Simulation summary

Within r2SCAN meta-GGA, Sc₂(CN₂)₃ (R3̄c) is found to have a ΔE_f of -0.87 eV/atom. Within r2SCAN meta-GGA, SnTaS2 (P63/mmc) is found to have a ΔE_f of -0.95 eV/atom. 1T-SnSeS was studied in AFQMC on cohesion (with the RPA's size correction), where its auxiliary-field QMC cohesive energy E_coh equals 3.466 eV/atom and its fraction of the cohesive energy due to electron correlation equals 55 %. Within r²SCAN+rVV10, the (110) surface of Mg3SbN (Pm-3m) is found to have a surface energy σ of 1.24 J m-2. Within r2SCAN meta-GGA, CsAsCl4 (Pbcm) is found to have a net spin moment of 0.00 μ_B/atom. Within r2SCAN meta-GGA, ordered MgGeAs₁.₅P₀.₅ (C2) is found to have a modulus of rigidity (G) of 31 GPa and an E of 79 GPa. Within HSE06 hybrid DFT, Rb2AsCl5 (I4mm) is found to have a calculated bandgap energy of 4.10 eV. the sodium scandium chloride NaScCl₄ (Pbcn) was studied in HSE06 hybrid DFT, where its calculated min. direct gap equals 5.39 eV. the cesium lithium zinc oxide CsLiZnO₂ (I4̄m2) was studied in r2SCAN meta-GGA, where its density equals 5.19 g cm⁻³, its energy above the convex hull of competing phases equals -25 meV atom⁻¹ and its cohesive energy (E_coh) equals 3.56 eV/atom. the calcium yttrium sulfide CaY₆S₈ (Fm3̄m) was studied in the RPA on formation and cohesion (on r²SCAN's orbitals), where its cohesive energy in the random-phase approximation equals 5.59 eV/atom and its ΔE_f^RPA equals -2.32 eV/atom. Nb5As4 (I4/m) was studied in r2SCAN meta-GGA, where its ΔE_f equals -0.71 eV/atom. Within r2SCAN meta-GGA, Co2Si (Pnma) is found to have a B_0 of 237 GPa. Within r²SCAN+DMFT at 600 K with U = 7.3 eV, J = 1.25 eV and a fixed double counting, L21 Co₂TaGa (u: 7.3, j: 1.25, double counting: fixed, bands: r2scan, kelvin: 600) is found to have a magnetic-ion PDOS normalized to the total DOS at the poorer DMFT gap edge (0 when the gap is absent or determined by a wide band) of 0.00 %. Within r2SCAN meta-GGA, the strontium cadmium arsenide SrCd₂As₂ (P3̄m1) is found to have a cell volume per atom of 25.9 Å³ per atom. Experimentally, MgWO4 (P2/c) has a bulk modulus of 160 GPa (wolframite, powder, high-pressure x-ray diffraction). Within HSE06 hybrid DFT, wolframite-type MgWO₄ (P2/c) is found to have a Heyd–Scuseria–Ernzerhof (HSE06) bulk modulus B of 146.3 GPa, a shear modulus (HSE06) of 66 GPa and an E (HSE06) of 171 GPa. Within r2SCAN meta-GGA, the thorium platinum phosphide ThPtP (P6̄m2) is found to have a B_0 of 156 GPa.